We ran HSE06+D3 on triclinic AgAuN4Te2 (P-1, no. 2) and found that its atomic volume is 28.1 Å3/atom.

We ran r2SCAN on Cs4BiAsSb4 (Fmm2) and found that its atomic volume is 49.0 Å3/atom.

We ran PBEsol on trigonal MgGeSe2 (P-3m1, no. 164) and found that its atomic volume is 21.5 Å3/atom.

As measured, K2PtS2 (Immm) has a volume of 23.82 Å³/atom (diffraction). We ran r2SCAN+SOC on orthorhombic K2PtS2 (Immm, no. 71) and found that its atomic volume is 24.2 Å3/atom.

We ran HSE06 on NiZnGa (Pmmm) and found that its atomic volume is 15.0 Å3/atom.

We ran EAM (force field) on orthorhombic NiCu3Al2 (Cmmm, no. 65) (remark: doubtful: it relaxed to a cell whose proportions differ from the given one's by over 8%) and found that its atomic volume is 13.6 Å3/atom.

We ran r2SCAN on tetragonal LaRu2SiAs (I4mm, no. 107) (-0.5% biaxial strain in the (001) plane) and found that its atomic volume is 18.1 Å3/atom.

When cubic ordered CdTe0.25Se0.75 (P-43m, no. 215) is calculated with PBEsol, the atomic volume is 29.7 Å3/atom.

When tetragonal AuCuInGaTe4 (I-4, no. 82) is calculated with PET-OMat-S (machine-learned potential), the atomic volume is 31.2 Å3/atom.

When Hf2ZnN (R-3m) is calculated with r2SCAN, the atomic volume is 15.4 Å3/atom.

We ran r2SCAN on In2GaPSb2 (I-4m2) and found that its atomic volume is 29.8 Å3/atom.

We ran r2SCAN on GeSi3 (I-42d) and found that its atomic volume is 20.7 Å3/atom.

In experiments on Ni3Sn (P63/mmc), the volume is 12.89 Å³/atom (diffraction). We ran r2SCAN+rVV10 on hexagonal Ni3Sn (P6_3/mmc, no. 194) and found that its atomic volume is 12.4 Å3/atom.

When tetragonal Ca10CuAg (I4/mmm, no. 139) is calculated with HISS, the atomic volume is 38.0 Å3/atom.

We ran PBEsol on orthorhombic MgCuO2 (Cmme, no. 67) (+1.5% uniaxial strain along [010]) and found that its atomic volume is 9.4 Å3/atom.

We ran HSE06 on rhombohedral Cd7S2Se2Te3 (R3m, no. 160) and found that its atomic volume is 30.5 Å3/atom.